Computed values

We ran DFT-PBEsol on W3TiCN3 (P4mm) (same cell size and shape as Hf3TiCN3) and found that its density of states within about 0.2 eV of the Fermi energy is 0.523 states/eV per atom.
We ran DFT-HSE06 on NiPt2Cu (Pmmm) and found that its density of states within about 0.2 eV of the Fermi energy is 0.355 states/eV per atom, its degree of spin polarisation around EF is -22.60 % and its maximum local spin moment is 1.370 μB.
When HfZrSi (P4/nmm) (same cell size and shape as HfTiSi) is calculated with AM05, the density of states within about 0.2 eV of the Fermi energy is 0.437 states/eV per atom.
When AuZn2Ge (P63/mmc) is calculated with OFR2, the density of states within about 0.2 eV of the Fermi energy is 0.384 states/eV per atom.
When WC (Cmcm) is calculated with DFT-HSE06, the density of states within about 0.2 eV of the Fermi energy is 0.356 states/eV per atom and the mean Fermi speed is 8.406 10⁵ m/s.
We ran HSEsol on Ba2Au (R-3m) (same cell size and shape as Ba2Pt) and found that its density of states within about 0.2 eV of the Fermi energy is 0.855 states/eV per atom and its mean Fermi speed is 4.110 10⁵ m/s.
In the lab, Mn3Ge (Pm-3m) shows an ordered moment of 0.87 μB (powder, for Mn, saturation magnetisation per Mn). When Cu3Au-type Mn3Ge is calculated with DFT-PBEsol, the density of states within about 0.2 eV of the Fermi energy is 1.125 states/eV per atom, the mean Fermi speed is 1.857 10⁵ m/s, the degree of spin polarisation around EF is 63.16 % and the maximum local spin moment is 1.688 μB.
When Zn2Sc6O (Fm-3m) (same cell size and shape as Mg2Sc6O) is calculated with DFT-HSE06, the density of states within about 0.2 eV of the Fermi energy is 0.802 states/eV per atom.
When LaNiSn (P4/nmm) is calculated with WC, the density of states within about 0.2 eV of the Fermi energy is 0.649 states/eV per atom.
When TaSi (P-6m2) is calculated with DFT-HSE06, the density of states within about 0.2 eV of the Fermi energy is 0.305 states/eV per atom and the mean Fermi speed is 8.354 10⁵ m/s.
When LaPt3Al2 (P6/mmm) (+2.25% shear strain between [0001] and [11-20]) is calculated with DFT (LDA), the density of states within about 0.2 eV of the Fermi energy is 0.330 states/eV per atom.
We ran BEEF-vdW on CaCuAsN (P4/nmm) and found that its density of states within about 0.2 eV of the Fermi energy is 0.223 states/eV per atom.
We ran DFT (LDA) on WZrTa2Ge2 (I4mm) and found that its density of states within about 0.2 eV of the Fermi energy is 0.581 states/eV per atom.
When V6PtGa (Pm-3) is calculated with DFT-HSE06 (remark: doubtful), the density of states within about 0.2 eV of the Fermi energy is 0.643 states/eV per atom.
When MgTa2Ti (P4/mmm) is calculated with optB88-vdW, the density of states within about 0.2 eV of the Fermi energy is 1.089 states/eV per atom and the mean Fermi speed is 2.510 10⁵ m/s.
We ran rVV10 on TaRh2 (Cmmm) and found that its density of states within about 0.2 eV of the Fermi energy is 0.502 states/eV per atom.